With DFT-HSE06, we obtain for zinc-blende GaP in F-43m a theoretical energy gap of 2.37 eV. As measured, it has a band gap of 2.27 eV. With DFT-PBEsol, we obtain for Ge2MoSi4W2 (100) in Fmm2, orthorhombic (slab thickness = 9.2 Å) a theoretical energy gap of 0.00 eV. Calculations on MgO3Zn2 in Ama2, orthorhombic with PBE+D3(BJ) yield a theoretical energy gap of 1.57 eV. When MgO3Zn2 (alloy, P63mc) is measured, the band gap is 3.99 eV (film, optical transmission). Calculations on the (111) surface of PbF2 in Fm-3m (6.9 Å film) with DFT-HSE06 yield a theoretical energy gap of 5.80 eV. In experiments on bulk PbF2 (cubic, Fm-3m), the band gap is 5.0 eV.